Crystal & Space group & Method & Result & lab value \\
\hline
trigonal NiTiS$_2$ & P3m1, #156 & DFT-LDA & computed energy band gap 0.00 eV & - \\
triclinic Zr$_{11}$TiO$_{24}$ & P1, #1 & DFT (r2SCAN) & average volume per atom 11.3 Å^3/atom & - \\
bixbyite Sc$_2$O$_3$ & - & r2SCAN+rVV10 & density ρ 3.88 g/cm3; formation energy ΔE$_{cp}$ relative to the most competing phases -886 meV/atom; E$_{coh}$ per atom 7.31 eV atom⁻¹ & density 3.86 g/cm³ (calculated theoretical (pore-free) density), cohesive energy 7.03 eV per atom (with the zero-point motion left in, extrapolated to 0 K, from enthalpies of formation and atomisation) \\
orthorhombic Sr$_2$WO$_5$ & Pna2$_1$, #33 & DD-r2SCANH with spin-orbit coupling & DD-r²SCANH direct–fundamental gap difference E$_g$,dir − E$_g$ 0.02 eV & - \\